{"compound": "luzonite-type In3GaAs4", "space_group": "P-43m", "system": "+3% biaxial strain in the (001) plane", "method": "DFT (PBE)", "volume [Å³/atom]": 29}
{"compound": "TiAl", "space_group": "P-6m2", "method": "DFT (PBE)", "density of states within about 0.2 eV of the Fermi level [states/eV per atom]": 1.241, "mean Fermi velocity [10⁵ m/s]": 2.954, "largest spin moment on one atom [μB]": 0.064}
{"compound": "Pb3ZrTi2O9", "space_group": "#25", "method": "DFT (PBE)", "calculated smallest direct gap [eV]": 2.335}
{"compound": "TiWCN", "space_group": "#160", "system": "under 12 GPa", "method": "PET-OMAD-S (machine-learned potential)", "volume [Å³/atom]": 10}
{"compound": "KMgSb", "space_group": "#129", "system": "(110) biaxial strain, ε = -3%", "method": "DFT-LDA", "remark": "doubtful", "hole mass (harmonic mean over directions) [m_e]": 0.510}
{"compound": "NiC6", "space_group": "#191", "method": "DFT (PBEsol)", "density of states within about 0.2 eV of the Fermi level [states/eV per atom]": 0.064}
{"compound": "Ga4Te2SeS", "space_group": "P3m1", "method": "r²SCAN+D4", "calculated band gap [eV]": 0.8}
{"compound": "HgBa2Ca2Cu3O8", "space_group": "#123", "system": "(100) biaxial strain, ε = -1.5%", "method": "DFT (PBEsol)", "lattice constant c [Å]": 15.72, "density [g/cm³]": 6.291, "mean distance to the nearest neighbour [Å]": 2.085, "shortest distance from Ba to its first shell of neighbours [Å]": 2.690, "longest distance from Ba to its first shell of neighbours [Å]": 2.848, "strain normal to the (100) plane [%]": 0.983, "expt.": "unstrained HgBa2Ca2Cu3O8 (Hg-1223, P4/mmm): a = 3.85, c = 15.78 Å"}
{"compound": "Mg3Zn3S5Se", "space_group": "#156", "method": "HSE06@PBE", "calculated band gap [eV]": 2.9}
{"compound": "Pt2Al3", "space_group": "#164", "system": "under 16 GPa", "method": "r2SCAN meta-GGA", "lattice constant a [Å]": 4.091, "lattice constant c [Å]": 5.075, "density [g/cm³]": 10.63, "mean distance to the nearest neighbour [Å]": 2.447, "shortest distance from Pt to its first shell of neighbours [Å]": 2.432, "longest distance from Pt to its first shell of neighbours [Å]": 2.903, "expt.": "Pt2Al3 (Ni2Al3 type, P-3m1) at ambient pressure: a = 4.207, c = 5.173 Å (powder XRD with LaB6 standard); Pt2Al3 (phase not stated) at ambient pressure: density = 9.862 g/cm³ (phase stable below 1794 K, X-ray)"}
{"compound": "Ni8Ge3Si5", "space_group": "#6", "system": "(001) biaxial strain, ε = -2.25%", "method": "r2SCAN meta-GGA", "density of states within about 0.4 eV of the Fermi level [states/eV per atom]": 0.297, "mean in-plane stress, positive in tension [GPa]": -6.920}
{"compound": "SiC", "space_group": "R-3m", "system": "-1.6% uniaxial strain along [11-20]", "method": "GFN1-xTB (tight binding)", "volume [Å³/atom]": 12, "expt.": "unstrained SiC (R3m): volume = 10.33 Å³/atom (diffraction)"}